| Compound | Symmetry | Case | experiment | Functional | Remark | Computed band gap [eV] |
|---|---|---|---|---|---|---|
| Cd2EuSb2 | P-3m1, trigonal | - | band gap 0.52 eV (4 K, infrared transmission edge) | RPBE | - | 0.0 |
| BaHf2O6Pb | P4/mmm, tetragonal | - | - | DFT-LDA | - | 3.4 |
| GeSb2Se4 | - | isolated sheet | - | DFT-LDA | doubtful: the gap is so narrow that the bands may be crossed or inverted | 0.0 |
| AlAsInP | Pm, monoclinic | - | - | HSE03 | - | 1.4 |
| HfN4W2Zr | P-6m2, hexagonal | SL with (m, n) = (1, 1) | - | GGA-PBEsol | - | 0.0 |
| molybdenum diselenide (MoSe2) | - | isolated sheet, bilayer, one layer rotated by 180°, Se at the hollow site | - | HSE06@PBE | - | 1.7 |
| SSeW | - | isolated sheet | - | HSE06 hybrid DFT | - | 2.3 |
| Nb6IrAu | Pm-3 | 1 + 1 superlattice | - | GGA-PBE | - | 0.0 |